Within r2SCAN, cubic TaPtAl (No. 216) is found to have a hydrostatic pressure coefficient of the energy gap of -4.2 meV/GPa, a theoretical ∂E_g/∂(ln V) of 0.80 eV, a theoretical volume deformation potential of the minimum direct band gap of 0.80 eV and an incompressibility K of 190 GPa. Within r2SCAN, tetragonal Ni2RhCu (No. 123) is found to have an imaginary part of the dielectric constant due to interband transitions at 0.5 eV of 99, an imaginary part of the dielectric constant due to interband transitions at 0.75 eV of 79, an imaginary part of the dielectric constant due to interband transitions at 1 eV of 61, an imaginary part of the dielectric constant due to interband transitions at 1.25 eV of 45, an imaginary part of the dielectric constant due to interband transitions at 1.5 eV of 37 and an imaginary part of the dielectric constant due to interband transitions at 2 eV of 22. BaMg(CO3)2 (R-3) was studied in r2SCAN, where its theoretical volume deformation potential of the minimum direct band gap equals 1.40 eV and its incompressibility K equals 66.7 GPa. Experimentally, BaMg(CO3)2 (R-3c) has a bulk modulus of 66.2 GPa (single crystal, single-crystal X-ray diffraction in a diamond-anvil cell). Within r2SCAN+rVV10, orthorhombic Cs5AsS4Cl2 (No. 38) is found to have a ⟨q_Bader⟩(Cs) of 0.83 e, a ⟨q_Bader⟩(As) of 1.24 e, a ⟨q_Bader⟩(S) of -0.92 e and a ⟨q_Bader⟩(Cl) of -0.85 e. Within r2SCAN, Ba3Pt7Cu2 (R-3m) is found to have a Ba 5p PDOS per atom integrated over occupied states of 6.0, a Ba 5p-band center vs. E_F (occupied states) of -13.28 eV, a Pt 5d PDOS per atom integrated over occupied states of 9.2, a Pt 5d-band center vs. E_F (occupied states) of -2.92 eV, a Cu 3d PDOS per atom integrated over occupied states of 9.8 and a Cu 3d-band center vs. E_F (occupied states) of -2.48 eV. Y2Pt4Ge3Si (P-4m2) was studied in r2SCAN, where its Y 4d PDOS per atom integrated over occupied states equals 2.1, its Y 4d-band center vs. E_F (occupied states) equals -2.81 eV, its Pt 5d PDOS per atom integrated over occupied states equals 9.0, its Pt 5d-band center vs. E_F (occupied states) equals -4.29 eV, its Ge 4s PDOS per atom integrated over occupied states equals 1.4 and its Ge 4s-band center vs. E_F (occupied states) equals -9.75 eV. cubic Ba2ZnNbO6 (No. 225) was studied in r2SCAN, where its highest O NQR frequency equals 0.818 MHz. Hg11Ga4As4Br16 (C2/m) was studied in r2SCAN+rVV10, where its VB1–VB2 splitting equals 0.43 eV.